{"formula": "AuRb2Cl", "sg": "R-3m", "case": "S_Cl, substitution level 1/7", "xc": "r2SCAN meta-GGA", "remark": "doubtful: two programs disagree under PBEsol", "maximum site-projected spin moment [μ_B]": 0.858}
{"formula": "CuAgF3(001) surface", "sg": "Pnma", "case": "5.5 Å thick layer", "xc": "GGA-PBEsol", "remark": "doubtful", "maximum site-projected spin moment [μ_B]": 0.000}
{"formula": "InCu4Mn(10-10) surface", "sg": "P6_3mc", "case": "4.2 Å thick layer", "xc": "r2SCAN meta-GGA", "remark": "doubtful: the result may have an error that comes from the set-up or the analysis", "maximum site-projected spin moment [μ_B]": 4.351}
{"formula": "Fe2MnSi", "sg": "Fm-3m", "case": "Ti_Fe, substitution level 1/16", "xc": "r2SCAN meta-GGA", "remark": "doubtful", "maximum site-projected spin moment [μ_B]": 2.863}
{"formula": "FeB", "sg": "Cmcm", "xc": "DFT-LDA", "remark": "doubtful: the result may owe much to the strain of another method's geometry", "maximum site-projected spin moment [μ_B]": 1.688, "measured": "FeB (Pnma): ordered moment = 1.1 μB (for Fe, 4 K, magnetisation)"}
{"formula": "Co3NiO8", "sg": "R-3m", "xc": "HSE12", "remark": "doubtful: the run may have ended in a false, metastable or unconverged electronic or spin state", "maximum site-projected spin moment [μ_B]": 0.728}
{"formula": "Cs2LiFeCl6", "case": "(110) film, about 14 Å thick, with F for the outermost Cl", "xc": "r2SCAN meta-GGA", "maximum site-projected spin moment [μ_B]": 4.052}
{"formula": "Ba2RuO2Se2", "sg": "C2/m", "case": "(010) surface, 6.0 Å film", "xc": "GGA-PBEsol", "maximum site-projected spin moment [μ_B]": 1.144}
{"formula": "orthorhombic PVO4", "sg": "Cmcm", "xc": "EV93", "remark": "not the ground state", "maximum site-projected spin moment [μ_B]": 1.904, "measured": "ordered moment = 0.8 μB (for V, 2 K, neutron powder diffraction)"}
{"formula": "yttria", "case": "film with its surfaces parallel to the (001) planes, ~13 Å thick, outermost Y replaced by Gd", "xc": "GGA-PBEsol", "maximum site-projected spin moment [μ_B]": 6.764}